DFT results

1. SrLaN2 (C2/m): HSE volume 20 Å³/atom
2. Sn5Te6 (C2/m): r²SCAN volume 33 Å³/atom
3. Ag6HgIn (Amm2): r²SCAN volume 18 Å³/atom
4. CuInW2O8 (C2/c): r²SCAN volume 12 Å³/atom [experiment: volume 11.68 Å³/atom (diffraction)]
5. GeO (P2_12_12_1): r²SCAN volume 16 Å³/atom
6. BaGd2MgO5 (Immm): r²SCAN volume 14 Å³/atom
7. SrSiO3 (P-1): r2SCAN+rVV10 volume 14 Å³/atom [experiment: SrSiO3 (C2/c): volume 14.92 Å³/atom (293 K, diffraction)]
8. Zr3CP (Cmcm): r²SCAN volume 17 Å³/atom
9. TaNb6Al (Cmmm): r²SCAN volume 18 Å³/atom
10. Ti3MoIr (Cmcm): GGA-PBEsol volume 15 Å³/atom
11. Cs3BaCu4(SO4)8 (P1): r2SCAN+U volume 14 Å³/atom
12. CrOF3 (P4_1): r2SCAN+U volume 12 Å³/atom
13. Nb2PtS7 (C2/m): r2SCAN+D4 volume 20 Å³/atom
14. HoCuPb (P6_3/mmc): r²SCAN volume 22 Å³/atom
15. Tl2HfSeS2 (P2_1/m): r2SCAN+rVV10 volume 26 Å³/atom
16. BeRu15C64O64 (C2/m): r2SCAN+rVV10 volume 15 Å³/atom